Calculated properties

r2SCAN gives TiNb2Mo6 (space group P-31m) an average volume per atom of 16.1 Å³/atom.

r2SCAN+D3(BJ) predicts that Al4Se3SCl4 (space group P3m1) has an average volume per atom of 25.0 Å³/atom.

PBEsol predicts that Sr3MgIn2 (space group #10) has an average volume per atom of 32.9 Å³/atom.

PET-MAD-S 1.6 (machine-learned potential) gives Ba2CN2BrCl (space group #1) an average volume per atom of 25.9 Å³/atom.

r2SCAN gives HfCoSi (space group P4/nmm) an average volume per atom of 14.5 Å³/atom.

PBEsol gives CdZnSn2As4 (space group #82) an average volume per atom of 26.5 Å³/atom.

MACE-MPA-0 (machine-learned potential) predicts that Ba2NH (space group #164) has an average volume per atom of 24.4 Å³/atom. In experiments on Ba2NH (R-3m), the volume is 23.97 Å³/atom (293 K, diffraction).

rVV10 predicts that MoTe2 (space group #187) has an average volume per atom of 27.3 Å³/atom. In the lab, MoTe2 (P63/mmc) shows a volume of 24.96 Å³/atom (diffraction).

r2SCAN predicts that La10Ag8ZnCu (space group #139) has an average volume per atom of 27.3 Å³/atom.

r2SCAN gives CoNi2Zn (space group #123) an average volume per atom of 11.1 Å³/atom.

r2SCAN predicts that CuMnBiSe3 (space group #11) (remark: not the ground state) has an average volume per atom of 22.7 Å³/atom.

PBEsol predicts that PdNiSi2 (space group #11) has an average volume per atom of 13.2 Å³/atom.

r2SCAN predicts that MgCd4S2Te3 (space group R3m) has an average volume per atom of 30.7 Å³/atom.

EAM (force field) gives CuAg5Al9 (space group #5) (remark: doubtful: it relaxed to a cell whose proportions differ from the given one's by over 8%) an average volume per atom of 16.4 Å³/atom.

SevenNet-0 (machine-learned potential) gives La2AgAs2S (space group #12) an average volume per atom of 25.8 Å³/atom.

PBEsol predicts that CuSiF6 (space group #2) has an average volume per atom of 11.2 Å³/atom.

PBEsol gives Ti4FeCoIn2 (space group #2) an average volume per atom of 16.3 Å³/atom.

SevenNet-0+D3(BJ) (machine-learned potential) gives CuAgC8N6 (space group Cm) an average volume per atom of 14.2 Å³/atom.

PBEsol gives SnGe4SSe4 (space group #8) an average volume per atom of 22.3 Å³/atom.

PBEsol gives W5TaMo3 (space group #44) an average volume per atom of 15.8 Å³/atom.

CHGNet 0.3.0 (machine-learned potential) gives V4W5 (space group #12) an average volume per atom of 15.0 Å³/atom.

r2SCAN gives TiPdCuIn (space group #216) an average volume per atom of 15.7 Å³/atom.

Stillinger-Weber (force field) gives CdZn2STe2 (space group #8) an average volume per atom of 27.2 Å³/atom.

PBEsol gives LaY5Bi6 (space group C2/m) an average volume per atom of 31.2 Å³/atom.

PET-OMat-S (machine-learned potential) predicts that Ni2InSnBi2 (space group #132) has an average volume per atom of 22.6 Å³/atom.

PET-MAD-S 1.6 (machine-learned potential) predicts that CaRu2Ga5 (space group #12) has an average volume per atom of 17.3 Å³/atom.

SOGGA gives Sc2IrNi2Pt (space group C2/m) an average volume per atom of 14.8 Å³/atom.

PET-OMat-S (machine-learned potential) gives Ba3CaMg2 (space group #123) an average volume per atom of 45.9 Å³/atom.

PET-OMat-S (machine-learned potential) predicts that Ru5Ni3Ir3Co (space group #44) has an average volume per atom of 13.1 Å³/atom.

LDA gives RbNa2Au3BiSb (space group #160) an average volume per atom of 25.3 Å³/atom.

SevenNet-0 (machine-learned potential) predicts that ZnCd3Ge4N8 (space group #1) has an average volume per atom of 13.1 Å³/atom.

HSE06 predicts that FrRbMnF6 (space group #216) has an average volume per atom of 20.4 Å³/atom.